First-principles data

Within revTPSS, Sn3SeTe2 in P-3m1, No. 164 is found to have a volume of 30 Å³/atom. Within PET-OMAD-S (machine-learned potential), Sn3Ge3Si2 in Pmm2, No. 25 is found to have a volume of 26 Å³/atom. Within AM05, MnZnSe2 in P3m1 (-0.8% biaxial strain in the (11-20) plane) is found to have a volume of 24 Å³/atom. Within DFT-PBE, Mo3NbN4 in P-6m2, No. 187 ((0001) biaxial strain, ε = -0.5%) is found to have a volume of 10 Å³/atom. Within DFT-PBEsol, Nb2C in P-3m1, No. 164 is found to have a volume of 14 Å³/atom. Within AM05, SnGe in F-43m, No. 216 is found to have a volume of 29 Å³/atom. As measured, PbHfO3 (Pbam) has a volume of 13.97 Å³/atom (diffraction). Within DFT (r2SCAN), cubic PbHfO3 in Pm-3m is found to have a volume of 14 Å³/atom. In the lab, GeSe (Pnma) shows a volume of 22.57 Å³/atom (diffraction). rock salt GeSe was studied in r2SCAN+rVV10, where its volume equals 22 Å³/atom. Measurements on ScCuO2 (P63/mmc) find a volume of 12.78 Å³/atom (11 K, diffraction). Within DFT-PBE, 2H-ScCuO2 in P63/mmc, No. 194 is found to have a volume of 13 Å³/atom. Ga4W in Immm, No. 71 was studied in DFT-PBEsol, where its volume equals 17 Å³/atom. Within GFN1-xTB (tight binding), Bi5SbTe6 in P3m1, No. 156 ((0001) biaxial strain, ε = +0.75%) is found to have a volume of 30 Å³/atom. LaThRu6B4 in P6/mmm was studied in DFT-PBEsol, where its volume equals 13 Å³/atom. Fe7PtPd6 in P4/mmm was studied in DFT-PBEsol, where its volume equals 13 Å³/atom. Within DFT (LDA), Nb4Ta2C3 in C2/m, No. 12 (C2/m-ordered, unlike-pair fraction 44%) is found to have a volume of 14 Å³/atom. In experiments on MoAl3 (Cm), the volume is 15.11 Å³/atom (diffraction). Within DFT-PBE, MoAl3 in I4/mmm is found to have a volume of 15 Å³/atom. InAlO3 in C2/m (at 2 GPa) was studied in DFT-PBE, where its volume equals 12 Å³/atom.